First-principles data

Experimentally, HfPtSn (F-43m) has a volume of 20.94 Å³/atom (diffraction). At the r2SCAN level, cubic HfPtSn [F-43m, cubic] shows a volume of 21.3 Å3/atom.
According to LDA, cubic Zn4SeO7 [F-43m, cubic] (same cell size and shape as Zn4TeO7) has an isotropic shear modulus μ (Hill approximation) of 38.57 GPa, a Young's modulus (Voigt–Reuss–Hill average) of 103.7 GPa, a stiffness matrix element C11 of 136.1 GPa, a stiffness matrix element C12 of 98.07 GPa, a stiffness matrix element C44 of 61.69 GPa and a Poisson's ratio (Hill) of 0.344.